Simulation summary

NiNa2As2 [Cmcm]
functional: DFT (r2SCAN)
D(E) averaged from about 0.2 eV below to about 0.2 eV above E_F: 0.194 states/eV per atom

Sr2TiReO6 [Fm-3m]
functional: MACE-MPA-0 (machine-learned potential)
lowest optical phonon frequency at Γ (imaginary shown as negative): -73.80 cm⁻¹

Ge2ZrTiO6 [Fm-3m]
functional: HSEsol
computed lowest direct bandgap: 2.717 eV

SnGeO4 [Cmmm]
functional: DFT (LDA)
computed lowest direct bandgap: 1.269 eV

cubic lead titanate
functional: PW91
average volume per atom: 12.5 Å^3/atom
measured: PbTiO3 (P4mm): volume 12.68 Å³/atom (298 K, diffraction)

WHfO4 [Pc]
functional: BLYP
remark: doubtful: it includes the strain energy of another functional's geometry
formation enthalpy: -2.79 eV per atom

WC-type niobium nitride [P-6m2]
functional: MS2
average volume per atom: 10.7 Å^3/atom
measured: volume 10.44 Å³/atom (diffraction)

RbMnSb [P4/nmm], -1.5% biaxial strain in the (001) plane
functional: DFT-PBEsol
total magnetic moment per atom: 0.00 μB per atom

Co5CrO8 [R-3m]
functional: DFT (r2SCAN)
computed E_CBM − E_VBM over the mesh k-points only (may exceed the true E_g, taken as 0 if below 0.1 eV): 1.22 eV

Mn2Na2AsSb [P4mm], [110] axis strained uniaxially by +2.4%
functional: DFT-PBE
total magnetic moment per atom: 0.00 μB per atom

ordered GeS0.25Se0.75 [Pm], -2.25% [010] uniaxial strain, lateral dimensions fixed
functional: rev-vdW-DF2
average nearest-neighbor distance: 2.531 Å
min. Ge–1NN distance: 2.444 Å
maximum first-shell bond length around germanium: 2.611 Å

Ga2AlP2As [Imm2]
functional: revPBE
hole conductivity effective mass (directional harmonic mean): 0.200 m₀

hexagonal Na3Sb [P63/mmc], +1.5% biaxial strain in the (0001) plane
functional: DFT (r2SCAN)
lowest optical phonon frequency at Γ (imaginary shown as negative): 46.33 cm⁻¹

CoPdSi4 [P4/mmm], +2.25% equibiaxial strain in (001)
functional: PET-OMAD-S (machine-learned potential)
remark: without LO-TO splitting
top zone-centre optical mode: 392 cm⁻¹

tin selenide (SnSe), 2D sheet
functional: HSE03
CBM depth below vacuum: 3.28 eV

CuNi4Co3 [P3m1], ε_biax = -3% in the (10-10) plane, all other strains zero
functional: DFT-PBEsol
average nearest-neighbor distance: 2.375 Å
min. Cu–1NN distance: 2.383 Å
maximum first-shell bond length around copper: 2.453 Å

cubic CsTlCl3 [Fm-3m], +1.5% uniaxial strain along [111]
functional: DFT (LDA)
average volume per atom: 31.6 Å^3/atom

Al2InAsSb2 [P3m1], at the lattice parameters of GaAl2AsSb2
functional: DFT-PBE
remark: doubtful
C44: 22.79 GPa
Poisson's ratio (Hill): 0.340
longitudinal acoustic velocity (polycrystalline average): 4.423 km s⁻¹
S-wave velocity of the polycrystalline material: 2.179 km s⁻¹
Θ_D (elastic): 240.3 K

BiRbTl2I6 [Fm-3m]
functional: DFT-PBEsol
remark: doubtful
hole conductivity effective mass (directional harmonic mean): 1.389 m₀

ZnCdMgS3 [P3m1], -1.2% equibiaxial strain in (0001)
functional: DFT-PBEsol
hole conductivity effective mass (directional harmonic mean): 0.492 m₀

alpha-cesium chloride [Pm-3m], -0.5% equibiaxial strain in (111)
functional: DFT-PBEsol
average volume per atom: 33.3 Å^3/atom
measured: unstrained CsCl (Pm-3m): volume 35.04 Å³/atom (diffraction)

Li4SrSe2I2 [P4/mmm], -2% uniaxial strain along [110]
functional: RPBE
conduction-band effective mass: 0.53 m₀

MoWNb [P3m1]
functional: DFT-PBE
D(E) averaged from about 0.2 eV below to about 0.2 eV above E_F: 0.478 states/eV per atom
mean Fermi velocity ⟨v_F⟩: 8.209 10⁵ m/s

Sc4In3N7 [R-3m], +1% biaxial strain in the (0001) plane
functional: DFT-PBE
average volume per atom: 12.3 Å^3/atom

NiAgTlF4 [I4mm]
functional: DFT-PBE
total magnetic moment per atom: 0.29 μB per atom

Ru2PtNiGe4 [Pm], -1% uniaxial strain along [100]
functional: MACE-MPA-0 (machine-learned potential)
energy relative to the unstrained structure: 0.520 meV atom⁻¹
longitudinal stress in uniaxial tension (+) or compression (−): -1.086 GPa

Al3YO6 [R3], [0001] axis strained uniaxially by +1.6%
functional: DFT (r2SCAN)
mean ε_trans: -0.271 %

B-tantalum pentoxide [C2/c], +1.5% equibiaxial strain in (010)
functional: PET-MAD-S 1.6 (machine-learned potential)
average volume per atom: 12.2 Å^3/atom
measured: unstrained Ta2O5 (Pmmm): volume 12.73 Å³/atom (diffraction)

LaYAl2O6 [P4/mmm], at 10 GPa
functional: MACE-MPA-0+D3(BJ) (machine-learned potential)
average volume per atom: 10.0 Å^3/atom

TaMoCSi [R3m]
functional: DFT-PBEsol
formation enthalpy: -0.29 eV per atom

Nb2CrB2 [P4/mbm]
functional: PET-OMat-S (machine-learned potential)
formation enthalpy: -0.62 eV per atom

Cd2HfSnO6 [P4/m], on the lattice of Pb2HfSnO6
functional: DFT-PBEsol
computed lowest direct bandgap: 0.918 eV